DFT results

Calculations on ScYN2 (space group I41/amd) with PET-OMAD-S (machine-learned potential) yield an elastic constant C44 of 124.7 GPa, a Poisson's ratio (Hill average) of 0.198, a longitudinal speed of sound in a polycrystal of 8.130 km/s, a transverse speed of sound in a polycrystal of 4.990 km/s and an elastic Debye temperature of 701.6 K.

With PET-OMat-S (machine-learned potential), we obtain for Ga3NPAs (space group P3m1) an elastic constant C44 of 41.32 GPa, a Poisson's ratio (Hill average) of 0.277, a Vickers hardness (empirical estimate) of 6.339 GPa, a longitudinal speed of sound in a polycrystal of 5.277 km/s, a transverse speed of sound in a polycrystal of 2.930 km/s and an elastic Debye temperature of 366.5 K.

Calculations on Ti2CO (space group R-3m) with MACE-MPA-0 (machine-learned potential) yield an elastic constant C44 of 100.6 GPa, a Poisson's ratio (Hill average) of 0.266, a longitudinal speed of sound in a polycrystal of 8.531 km/s, a transverse speed of sound in a polycrystal of 4.814 km/s and an elastic Debye temperature of 737.2 K.

Calculations on SnPtS4 (space group P3m1) with MACE-MPA-0+D3(BJ) (machine-learned potential) yield an elastic constant C44 of 7.80 GPa and a Poisson's ratio (Hill average) of 0.316.

With PBEsol, we obtain for CuHgO2 (space group P3m1) an elastic constant C44 of -2.46 GPa.

With SevenNet-l3i5 (machine-learned potential), we obtain for CsHfBr3 (space group P63/mmc) an elastic constant C44 of 5.50 GPa, a Poisson's ratio (Hill average) of 0.255, a longitudinal speed of sound in a polycrystal of 1.768 km/s, a transverse speed of sound in a polycrystal of 1.014 km/s and an elastic Debye temperature of 101.8 K.

Calculations on Hf4AlN3 (space group P63/mmc) with SevenNet-l3i5 (machine-learned potential) yield an elastic constant C44 of 74.58 GPa.

Calculations on TlNbC2 (space group P63mc) with MACE-MPA-0+D3(BJ) (machine-learned potential) yield an elastic constant C44 of 9.63 GPa, a Poisson's ratio (Hill average) of 0.361, a longitudinal speed of sound in a polycrystal of 3.525 km/s, a transverse speed of sound in a polycrystal of 1.644 km/s and an elastic Debye temperature of 218.6 K.

With LDA, we obtain for In2TeSe (space group R3m) an elastic constant C44 of 10.94 GPa.

With PET-OMat-S (machine-learned potential), we obtain for WO3 (space group P4/nmm) (remark: doubtful) an elastic constant C44 of 68.43 GPa, a Poisson's ratio (Hill average) of 0.258, a longitudinal speed of sound in a polycrystal of 7.535 km/s, a transverse speed of sound in a polycrystal of 4.306 km/s and an elastic Debye temperature of 586.2 K. When WO3 (phase not stated) is measured, the Debye temperature is 380 K (1 to 55 K, calorimetric, heat capacity).

Calculations on gold with PBE yield an elastic constant C44 of 28.68 GPa, a Poisson's ratio (Hill average) of 0.432, a longitudinal speed of sound in a polycrystal of 3.041 km/s, a transverse speed of sound in a polycrystal of 1.051 km/s and an elastic Debye temperature of 135.3 K. When it is measured, the C44 is 42 GPa (fcc, 298 K), the Poisson's ratio is 0.42 (fcc), the longitudinal speed of sound is 3100 m/s, or 3.1 km/s, the transverse speed of sound is 1.176 km/s (298 K, quasi-isotropic) and the Debye temperature is 170 K (approximate).

With SevenNet-l3i5 (machine-learned potential), we obtain for LiBSe2 (space group P3m1) an elastic constant C44 of 9.11 GPa, a Poisson's ratio (Hill average) of 0.377, a longitudinal speed of sound in a polycrystal of 4.053 km/s, a transverse speed of sound in a polycrystal of 1.802 km/s and an elastic Debye temperature of 230.2 K.

Calculations on Hf2Ti2CN3 (space group R3m) with PET-OMat-S (machine-learned potential) yield an elastic constant C44 of 165.5 GPa.

With LDA, we obtain for tantalum metal (space group Im-3m) an elastic constant C44 of 67.00 GPa, a Poisson's ratio (Hill average) of 0.364, a longitudinal speed of sound in a polycrystal of 4.183 km/s, a transverse speed of sound in a polycrystal of 1.934 km/s and an elastic Debye temperature of 250.8 K. When it is measured, the C44 is 82.5 GPa (at 25 °C, by ultrasonic pulse superposition, on a single crystal), the Poisson's ratio is 0.35 (body-centered cubic), the longitudinal speed of sound is 4100 m/s, or 4.1 km/s (bcc), the transverse speed of sound is 2.03 km/s and the Debye temperature is 240 K (compiled low-temperature limit).

Calculations on cadmium(II) oxide (space group P42/mnm) with PET-MAD-S 1.6 (machine-learned potential) yield an elastic constant C44 of 12.41 GPa.

With PET-OMat-S (machine-learned potential), we obtain for Mg2AlNbS6 (space group R3) an elastic constant C44 of 10.49 GPa, a Poisson's ratio (Hill average) of 0.322, a longitudinal speed of sound in a polycrystal of 5.153 km/s, a transverse speed of sound in a polycrystal of 2.641 km/s and an elastic Debye temperature of 321.9 K.

With MACE-MPA-0 (machine-learned potential), we obtain for ZnCuTe2 (space group P4/mmm) an elastic constant C44 of 16.76 GPa, a highest zone-centre vibration of the computed cell of 133.7 cm⁻¹, a Poisson's ratio (Hill average) of 0.322, a longitudinal speed of sound in a polycrystal of 3.424 km/s, a transverse speed of sound in a polycrystal of 1.755 km/s and an elastic Debye temperature of 208.2 K.

With PET-OMat-S (machine-learned potential), we obtain for Ga4AlSb5 (space group I-4) an elastic constant C44 of 37.90 GPa, a Poisson's ratio (Hill average) of 0.235, a Vickers hardness (empirical estimate) of 4.540 GPa, a longitudinal speed of sound in a polycrystal of 4.145 km/s, a transverse speed of sound in a polycrystal of 2.440 km/s and an elastic Debye temperature of 258.9 K.

Calculations on B4N3P (space group P-6m2) with GFN1-xTB (tight binding) (remark: doubtful: it relaxed to a cell whose proportions differ from the given one's by over 8%) yield an elastic constant C44 of 2.76 GPa.

With PET-MAD-S 1.6 (machine-learned potential), we obtain for Na6PBi (space group P-6m2) an elastic constant C44 of 6.57 GPa, a Poisson's ratio (Hill average) of 0.295, a longitudinal speed of sound in a polycrystal of 3.463 km/s, a transverse speed of sound in a polycrystal of 1.868 km/s and an elastic Debye temperature of 207.3 K.

With SevenNet-l3i5 (machine-learned potential), we obtain for Mn3CoNi8 (space group P4/mmm) an elastic constant C44 of 108.9 GPa.

Calculations on Li2AgPb (space group F-43m) with PBEsol yield an elastic constant C44 of 39.38 GPa and a Poisson's ratio (Hill average) of 0.319.

Calculations on Sr2HfSnO6 (space group P4/m) with SevenNet-0 (machine-learned potential) yield an elastic constant C44 of 84.14 GPa, a Poisson's ratio (Hill average) of 0.257, a longitudinal speed of sound in a polycrystal of 6.178 km/s, a transverse speed of sound in a polycrystal of 3.535 km/s and an elastic Debye temperature of 486.4 K.

With GFN1-xTB (tight binding), we obtain for Al3P2As (space group P3m1) an elastic constant C44 of 29.81 GPa.